Computed values

Calculations on LiBO₂ (I4̄2d) (temperature: 300) with HSE06 yield a lattice thermal conductivity (LTC) along the highest-LTC direction, HSE06-BTE, 300 K of 38.33 W/m·K, an average lattice thermal conductivity without isotope scattering at 300 K from the Boltzmann transport equation using HSE06 of 38.08 W/m·K, a four-phonon scattering rate normalized to the total rate for heat-carrying phonons at 300 K (BTE at the HSE06 level) of 3.9 %, a MFP below which phonons contribute 50% of κ_lat at 300 K (HSE06, BTE) of 73.6 nm, a BTE-calculated a-axis lattice thermal conductivity κL at T = 300 K at the HSE06 level of 35.98 W/m·K and a b-axis lattice thermal conductivity at 300 K (HSE06, phonon BTE) of 35.98 W/m·K.

Calculations on Lu₂Si₂O₇ (C2/m) with HSE06 yield a lattice thermal conductivity (LTC) along the highest-LTC direction, HSE06-BTE, 300 K of 11.79 W/m·K.

With HSE06, we obtain for Mo₂O₃ (R3̄c) (temperature: 300) (remark: without scattering by spins, k-mesh untested) a lattice thermal conductivity (LTC) along the highest-LTC direction, HSE06-BTE, 300 K of 17.64 W/m·K, an average lattice thermal conductivity without isotope scattering at 300 K from the Boltzmann transport equation using HSE06 of 9.66 W/m·K, a BTE-calculated a-axis lattice thermal conductivity κL at T = 300 K at the HSE06 level of 5.33 W/m·K, a b-axis lattice thermal conductivity at 300 K (HSE06, phonon BTE) of 5.33 W/m·K and a c-axis κl at T = 300 K obtained by solving the BTE at the HSE06 level of 17.64 W/m·K.

Calculations on SnReO3 (R-3) (temperature: 300) with HSE06+D3 yield a lattice thermal conductivity (LTC) along the highest-LTC direction, HSE06-BTE, 300 K of 18.21 W/m·K, an average lattice thermal conductivity without isotope scattering at 300 K from the Boltzmann transport equation using HSE06 of 13.82 W/m·K, a four-phonon scattering rate normalized to the total rate for heat-carrying phonons at 300 K (BTE at the HSE06 level) of 2.0 %, a MFP below which phonons contribute 50% of κ_lat at 300 K (HSE06, BTE) of 90.5 nm, a BTE-calculated a-axis lattice thermal conductivity κL at T = 300 K at the HSE06 level of 18.21 W/m·K and a b-axis lattice thermal conductivity at 300 K (HSE06, phonon BTE) of 18.21 W/m·K.

Calculations on LaZnSbO (P4/nmm) (temperature: 300) with HSE06 yield a lattice thermal conductivity (LTC) along the highest-LTC direction, HSE06-BTE, 300 K of 4.47 W/m·K, an average lattice thermal conductivity without isotope scattering at 300 K from the Boltzmann transport equation using HSE06 of 3.60 W/m·K, a four-phonon scattering rate normalized to the total rate for heat-carrying phonons at 300 K (BTE at the HSE06 level) of 10.0 %, a MFP below which phonons contribute 50% of κ_lat at 300 K (HSE06, BTE) of 13.9 nm, a BTE-calculated a-axis lattice thermal conductivity κL at T = 300 K at the HSE06 level of 4.47 W/m·K and a b-axis lattice thermal conductivity at 300 K (HSE06, phonon BTE) of 4.47 W/m·K.

Calculations on Si2ON2 (Aea2) (temperature: 300) with HSE06 yield a lattice thermal conductivity (LTC) along the highest-LTC direction, HSE06-BTE, 300 K of 81.95 W/m·K, an average lattice thermal conductivity without isotope scattering at 300 K from the Boltzmann transport equation using HSE06 of 73.49 W/m·K, a four-phonon scattering rate normalized to the total rate for heat-carrying phonons at 300 K (BTE at the HSE06 level) of 7.1 %, a MFP below which phonons contribute 50% of κ_lat at 300 K (HSE06, BTE) of 360.1 nm, a BTE-calculated a-axis lattice thermal conductivity κL at T = 300 K at the HSE06 level of 74.96 W/m·K and a b-axis lattice thermal conductivity at 300 K (HSE06, phonon BTE) of 61.20 W/m·K.

Calculations on Ag₂BeSiO₄ (Pc) (temperature: 300) with HSE06 yield a lattice thermal conductivity (LTC) along the highest-LTC direction, HSE06-BTE, 300 K of 2.71 W/m·K, an average lattice thermal conductivity without isotope scattering at 300 K from the Boltzmann transport equation using HSE06 of 2.62 W/m·K, a four-phonon scattering rate normalized to the total rate for heat-carrying phonons at 300 K (BTE at the HSE06 level) of 20.9 %, a MFP below which phonons contribute 50% of κ_lat at 300 K (HSE06, BTE) of 23.5 nm, a BTE-calculated a-axis lattice thermal conductivity κL at T = 300 K at the HSE06 level of 2.69 W/m·K and a b-axis lattice thermal conductivity at 300 K (HSE06, phonon BTE) of 2.71 W/m·K.

With HSE06, we obtain for VOF (I4/m) (temperature: 300) (remark: without scattering by spins, k-mesh untested) a lattice thermal conductivity (LTC) along the highest-LTC direction, HSE06-BTE, 300 K of 25.35 W/m·K, an average lattice thermal conductivity without isotope scattering at 300 K from the Boltzmann transport equation using HSE06 of 13.44 W/m·K, a BTE-calculated a-axis lattice thermal conductivity κL at T = 300 K at the HSE06 level of 7.47 W/m·K, a b-axis lattice thermal conductivity at 300 K (HSE06, phonon BTE) of 7.47 W/m·K and a c-axis κl at T = 300 K obtained by solving the BTE at the HSE06 level of 25.35 W/m·K.

Calculations on RbCu₃O₂ (C2/m) (temperature: 300) with HSE06 yield a lattice thermal conductivity (LTC) along the highest-LTC direction, HSE06-BTE, 300 K of 1.16 W/m·K, an average lattice thermal conductivity without isotope scattering at 300 K from the Boltzmann transport equation using HSE06 of 0.78 W/m·K, a four-phonon scattering rate normalized to the total rate for heat-carrying phonons at 300 K (BTE at the HSE06 level) of 13.0 %, a MFP below which phonons contribute 50% of κ_lat at 300 K (HSE06, BTE) of 25.2 nm, a BTE-calculated a-axis lattice thermal conductivity κL at T = 300 K at the HSE06 level of 0.58 W/m·K and a b-axis lattice thermal conductivity at 300 K (HSE06, phonon BTE) of 0.62 W/m·K.

With HSE06, we obtain for CsHg2AlSe4 (P3121) (temperature: 300) a lattice thermal conductivity (LTC) along the highest-LTC direction, HSE06-BTE, 300 K of 0.47 W/m·K, an average lattice thermal conductivity without isotope scattering at 300 K from the Boltzmann transport equation using HSE06 of 0.36 W/m·K, a four-phonon scattering rate normalized to the total rate for heat-carrying phonons at 300 K (BTE at the HSE06 level) of 20.0 %, a MFP below which phonons contribute 50% of κ_lat at 300 K (HSE06, BTE) of 5.5 nm, a BTE-calculated a-axis lattice thermal conductivity κL at T = 300 K at the HSE06 level of 0.47 W/m·K and a b-axis lattice thermal conductivity at 300 K (HSE06, phonon BTE) of 0.47 W/m·K.

Calculations on MgO (Fm-3m) (temperature: 300, grain: 1) with HSE06 yield a lattice thermal conductivity (LTC) along the highest-LTC direction, HSE06-BTE, 300 K of 54.38 W/m·K, an average lattice thermal conductivity without isotope scattering at 300 K from the Boltzmann transport equation using HSE06 of 61.10 W/m·K, a four-phonon scattering rate normalized to the total rate for heat-carrying phonons at 300 K (BTE at the HSE06 level) of 10.0 %, a MFP below which phonons contribute 50% of κ_lat at 300 K (HSE06, BTE) of 42.7 nm, a BTE-calculated a-axis lattice thermal conductivity κL at T = 300 K at the HSE06 level of 54.38 W/m·K and a b-axis lattice thermal conductivity at 300 K (HSE06, phonon BTE) of 54.38 W/m·K. When it is measured, the thermal conductivity is 38 W/(m K) (ceramic, 298 K).

With HSE06, we obtain for MgAl₂SiO₆ (R3) (temperature: 300, grain: 20) a lattice thermal conductivity (LTC) along the highest-LTC direction, HSE06-BTE, 300 K of 24.67 W/m·K, an average lattice thermal conductivity without isotope scattering at 300 K from the Boltzmann transport equation using HSE06 of 22.70 W/m·K, a four-phonon scattering rate normalized to the total rate for heat-carrying phonons at 300 K (BTE at the HSE06 level) of 2.3 %, a MFP below which phonons contribute 50% of κ_lat at 300 K (HSE06, BTE) of 57.1 nm, a BTE-calculated a-axis lattice thermal conductivity κL at T = 300 K at the HSE06 level of 21.43 W/m·K and a b-axis lattice thermal conductivity at 300 K (HSE06, phonon BTE) of 21.43 W/m·K.

With HSE06, we obtain for Be₂SiO₄ (R3̄) (temperature: 300) a lattice thermal conductivity (LTC) along the highest-LTC direction, HSE06-BTE, 300 K of 81.30 W/m·K, an average lattice thermal conductivity without isotope scattering at 300 K from the Boltzmann transport equation using HSE06 of 62.15 W/m·K, a four-phonon scattering rate normalized to the total rate for heat-carrying phonons at 300 K (BTE at the HSE06 level) of 2.7 %, a MFP below which phonons contribute 50% of κ_lat at 300 K (HSE06, BTE) of 171.8 nm, a BTE-calculated a-axis lattice thermal conductivity κL at T = 300 K at the HSE06 level of 51.81 W/m·K and a b-axis lattice thermal conductivity at 300 K (HSE06, phonon BTE) of 51.81 W/m·K.

Calculations on CuBO₂ (I4̄2d) (temperature: 300) with HSE06 yield a lattice thermal conductivity (LTC) along the highest-LTC direction, HSE06-BTE, 300 K of 8.36 W/m·K, an average lattice thermal conductivity without isotope scattering at 300 K from the Boltzmann transport equation using HSE06 of 8.30 W/m·K, a four-phonon scattering rate normalized to the total rate for heat-carrying phonons at 300 K (BTE at the HSE06 level) of 23.2 %, a MFP below which phonons contribute 50% of κ_lat at 300 K (HSE06, BTE) of 44.0 nm, a BTE-calculated a-axis lattice thermal conductivity κL at T = 300 K at the HSE06 level of 8.14 W/m·K and a b-axis lattice thermal conductivity at 300 K (HSE06, phonon BTE) of 8.14 W/m·K.

Calculations on MgTiSb2O8 (Cmm2) (temperature: 300, grain: 20) with HSE06 yield a lattice thermal conductivity (LTC) along the highest-LTC direction, HSE06-BTE, 300 K of 23.54 W/m·K, an average lattice thermal conductivity without isotope scattering at 300 K from the Boltzmann transport equation using HSE06 of 19.44 W/m·K, a four-phonon scattering rate normalized to the total rate for heat-carrying phonons at 300 K (BTE at the HSE06 level) of 3.7 %, a MFP below which phonons contribute 50% of κ_lat at 300 K (HSE06, BTE) of 75.7 nm, a BTE-calculated a-axis lattice thermal conductivity κL at T = 300 K at the HSE06 level of 15.68 W/m·K and a b-axis lattice thermal conductivity at 300 K (HSE06, phonon BTE) of 23.54 W/m·K.

With HSE06, we obtain for Li₃Be₃As₂P (P4/nmm) (temperature: 300) a lattice thermal conductivity (LTC) along the highest-LTC direction, HSE06-BTE, 300 K of 9.34 W/m·K, an average lattice thermal conductivity without isotope scattering at 300 K from the Boltzmann transport equation using HSE06 of 7.04 W/m·K, a four-phonon scattering rate normalized to the total rate for heat-carrying phonons at 300 K (BTE at the HSE06 level) of 8.9 %, a MFP below which phonons contribute 50% of κ_lat at 300 K (HSE06, BTE) of 15.9 nm, a BTE-calculated a-axis lattice thermal conductivity κL at T = 300 K at the HSE06 level of 9.34 W/m·K and a b-axis lattice thermal conductivity at 300 K (HSE06, phonon BTE) of 9.34 W/m·K.

With HSE06, we obtain for argutite (GeO₂) (temperature: 300) a lattice thermal conductivity (LTC) along the highest-LTC direction, HSE06-BTE, 300 K of 62.70 W/m·K, an average lattice thermal conductivity without isotope scattering at 300 K from the Boltzmann transport equation using HSE06 of 48.86 W/m·K, a four-phonon scattering rate normalized to the total rate for heat-carrying phonons at 300 K (BTE at the HSE06 level) of 3.0 %, a MFP below which phonons contribute 50% of κ_lat at 300 K (HSE06, BTE) of 63.0 nm, a BTE-calculated a-axis lattice thermal conductivity κL at T = 300 K at the HSE06 level of 38.25 W/m·K and a b-axis lattice thermal conductivity at 300 K (HSE06, phonon BTE) of 38.25 W/m·K. In experiments on GeO2 (P42/mnm), the thermal conductivity is 52.9 W/(m K) (film, 1100 nm, along c, 300 K, time-domain thermoreflectance).

With HSE06, we obtain for ZnHfN₂ (P3m1) (temperature: 300) a lattice thermal conductivity (LTC) along the highest-LTC direction, HSE06-BTE, 300 K of 10.72 W/m·K, an average lattice thermal conductivity without isotope scattering at 300 K from the Boltzmann transport equation using HSE06 of 10.04 W/m·K, a four-phonon scattering rate normalized to the total rate for heat-carrying phonons at 300 K (BTE at the HSE06 level) of 8.9 %, a MFP below which phonons contribute 50% of κ_lat at 300 K (HSE06, BTE) of 39.3 nm, a BTE-calculated a-axis lattice thermal conductivity κL at T = 300 K at the HSE06 level of 10.72 W/m·K and a b-axis lattice thermal conductivity at 300 K (HSE06, phonon BTE) of 10.72 W/m·K.

With HSE06, we obtain for Ta₂O₅ (C2/c) (temperature: 300) a lattice thermal conductivity (LTC) along the highest-LTC direction, HSE06-BTE, 300 K of 12.67 W/m·K, an average lattice thermal conductivity without isotope scattering at 300 K from the Boltzmann transport equation using HSE06 of 9.15 W/m·K, a four-phonon scattering rate normalized to the total rate for heat-carrying phonons at 300 K (BTE at the HSE06 level) of 8.0 %, a MFP below which phonons contribute 50% of κ_lat at 300 K (HSE06, BTE) of 15.5 nm, a BTE-calculated a-axis lattice thermal conductivity κL at T = 300 K at the HSE06 level of 12.67 W/m·K and a b-axis lattice thermal conductivity at 300 K (HSE06, phonon BTE) of 12.20 W/m·K. In the lab, Ta2O5 (phase not stated) shows a thermal conductivity of 0.2 W/(m K) (thin film coating, photothermal displacement).

With HSE06, we obtain for CaCo6O12 (P-1) (temperature: 300) (remark: without scattering by spins) a lattice thermal conductivity (LTC) along the highest-LTC direction, HSE06-BTE, 300 K of 46.89 W/m·K, an average lattice thermal conductivity without isotope scattering at 300 K from the Boltzmann transport equation using HSE06 of 30.71 W/m·K, a BTE-calculated a-axis lattice thermal conductivity κL at T = 300 K at the HSE06 level of 46.65 W/m·K, a b-axis lattice thermal conductivity at 300 K (HSE06, phonon BTE) of 42.09 W/m·K and a c-axis κl at T = 300 K obtained by solving the BTE at the HSE06 level of 17.97 W/m·K.

Calculations on NbBO4 (I41/amd) (temperature: 300) with HSE06 yield a lattice thermal conductivity (LTC) along the highest-LTC direction, HSE06-BTE, 300 K of 49.60 W/m·K, an average lattice thermal conductivity without isotope scattering at 300 K from the Boltzmann transport equation using HSE06 of 40.75 W/m·K, a four-phonon scattering rate normalized to the total rate for heat-carrying phonons at 300 K (BTE at the HSE06 level) of 2.4 %, a MFP below which phonons contribute 50% of κ_lat at 300 K (HSE06, BTE) of 110.1 nm, a BTE-calculated a-axis lattice thermal conductivity κL at T = 300 K at the HSE06 level of 36.03 W/m·K and a b-axis lattice thermal conductivity at 300 K (HSE06, phonon BTE) of 36.03 W/m·K.

With HSE06, we obtain for delafossite LaCuO₂ (temperature: 300) a lattice thermal conductivity (LTC) along the highest-LTC direction, HSE06-BTE, 300 K of 25.02 W/m·K, an average lattice thermal conductivity without isotope scattering at 300 K from the Boltzmann transport equation using HSE06 of 18.05 W/m·K, a four-phonon scattering rate normalized to the total rate for heat-carrying phonons at 300 K (BTE at the HSE06 level) of 12.1 %, a MFP below which phonons contribute 50% of κ_lat at 300 K (HSE06, BTE) of 183.4 nm, a BTE-calculated a-axis lattice thermal conductivity κL at T = 300 K at the HSE06 level of 14.45 W/m·K and a b-axis lattice thermal conductivity at 300 K (HSE06, phonon BTE) of 14.45 W/m·K.

With HSE06, we obtain for V₂O₅ (C2/m) (temperature: 300) a lattice thermal conductivity (LTC) along the highest-LTC direction, HSE06-BTE, 300 K of 5.37 W/m·K, an average lattice thermal conductivity without isotope scattering at 300 K from the Boltzmann transport equation using HSE06 of 3.35 W/m·K, a four-phonon scattering rate normalized to the total rate for heat-carrying phonons at 300 K (BTE at the HSE06 level) of 32.3 % and a MFP below which phonons contribute 50% of κ_lat at 300 K (HSE06, BTE) of 4.8 nm.

Calculations on Ni₂(SeO₃)ClF (P2₁2₁2₁) (temperature: 300) with HSE06 (remark: without scattering by spins) yield a lattice thermal conductivity (LTC) along the highest-LTC direction, HSE06-BTE, 300 K of 1.62 W/m·K, an average lattice thermal conductivity without isotope scattering at 300 K from the Boltzmann transport equation using HSE06 of 1.41 W/m·K, a BTE-calculated a-axis lattice thermal conductivity κL at T = 300 K at the HSE06 level of 1.57 W/m·K, a b-axis lattice thermal conductivity at 300 K (HSE06, phonon BTE) of 1.62 W/m·K and a c-axis κl at T = 300 K obtained by solving the BTE at the HSE06 level of 1.02 W/m·K.